Benchmark for lacunar spinel GeV4S8

Density. Calculations give 3.871 g/cm³ with GGA-PBE, 3.77 g/cm³ with r²SCAN, 3.88 g/cm³ with HSEsol and 3.84 g/cm³ with r2SCAN+rVV10. Measurements give 3.932 g/cm³ (cubic, calculated from X-ray cell).

Band gap. Calculations give 0.00 eV with PW91, 1.03 eV with HSE, 0.14 eV with r²SCAN, 0.00 eV with GGA-PBE, 0.98 eV with HSEsol, 0.11 eV with r2SCAN+rVV10 and 0.00 eV with RPBE. Experiment gives 0.35 eV (cubic lacunar spinel, single crystal, 300 K, infrared reflectivity).

Static dielectric constant. Calculations give 14.3 with r2SCAN+U and PBEsol+U. In the lab it is 13.2 (lacunar spinel, far-infrared spectroscopy).

Bulk modulus. Calculations give 64 GPa with r²SCAN. In the lab it is 105 GPa (give or take 4, at room temperature, by x-ray diffraction under pressure, on a powder).

Highest zone-center phonon (calculated without LO-TO splitting). Calculations give 415 cm⁻¹ with r2SCAN+U and 432 cm⁻¹ with r²SCAN. In the lab it is 454.9 cm⁻¹ (cubic lacunar spinel, single crystal, 100 K, infrared reflectivity) and 455 cm⁻¹ (at 100 K, by infrared reflectivity, on a single crystal).

Lattice constant a. Calculations give 9.706 Å with GGA-PBE. Experiment gives 9.655 Å (300 K, diffraction).

Electronic dielectric constant. Calculations give 11.5 with r2SCAN shifted to the HSE06 gap and 12.3 with r2SCAN+U and PBEsol+U. Measurements give 12.6 (cubic lacunar spinel, single crystal, 100 K, infrared reflectivity).